DFT results

Compound & Space group & System & Method & Remark & Result & experiment \\
\hline
SnHgBa & P-6m2 & - & WC & - & volume 32.0 Å³ per atom & SnHgBa (P63/mmc): volume 33.17 Å³/atom (diffraction) \\
monoclinic AlNbO4 & C2/m & +2% biaxial strain in the (001) plane, other dimensions held & DFT-HSE06 & - & calculated smallest direct gap 5.301 eV & - \\
BiZnCaBaAs & Cmc2$_1$ & - & DFT-PBEsol & - & volume 29.0 Å³ per atom & - \\
Ca2BiIO6 & R3 & - & DFT-HSE06 & - & calculated smallest direct gap 2.980 eV & - \\
HgPb$_3$STe$_3$ & R3m & - & DFT-HSE06 & - & calculated band gap 0.49 eV & - \\
InZr$_2$C & R3m & - & DFT-r2SCAN & - & density 6.974 g/cm³; mean distance to the nearest neighbour 2.520 Å; lattice constant a 3.353 Å; lattice constant c 22.69 Å; mean distance from the C site to its 6 nearest neighbours 2.300 Å & InZr2C (P63/mmc): density 7.1 g/cm³ (theoretical density from lattice parameters) \\
GaLuZnSe$_2$STe & P1 & - & DFT-HSE06 & without LO-TO splitting & top optical phonon 327 cm⁻¹ & - \\
Ga$_6$Sc$_2$HfLa$_3$ & Cmmm & - & revTPSS & doubtful: it includes the strain energy of another functional's geometry & energy of formation -0.58 eV per atom & - \\
MgSrSe$_4$ & I222 & - & mTASK & - & calculated smallest direct gap 2.774 eV & - \\
Zn$_3$BeSe$_3$Te & R3m & - & DFT-HSE06 & - & calculated smallest direct gap 1.741 eV & - \\
baddeleyite-type NbNO & P2$_1$/c & - & WC & - & calculated band gap 1.58 eV & NbNO (P21/c): band gap 2.1 eV (film) \\
MoBaSe$_4$ & I4$_1$/a & - & evGW@r2SCAN & - & calculated smallest direct gap 2.052 eV & - \\
SnCd$_2$O$_4$ & Pbam & +3.6% shear strain between [001] and [010] & DFT-r2SCAN & - & lowest optical phonon at the zone centre (negative if imaginary) 76.30 cm⁻¹ & - \\
monoclinic CaGe$_2$O$_5$ & - & -2% biaxial strain in the (001) plane & DFT-r2SCAN & - & lowest optical phonon at the zone centre (negative if imaginary) 74.85 cm⁻¹; mean electronic relative permittivity 3.532; long-wavelength refractive index (mean over directions) 1.879 & - \\
ZnAgRhH6 & F-43m & - & DFT-r2SCAN & - & volume 8.2 Å³ per atom & - \\
Al$_2$In$_2$NAs$_3$ & Cm & - & r2SCAN+D3(BJ)+SOC & - & volume 21.3 Å³ per atom & - \\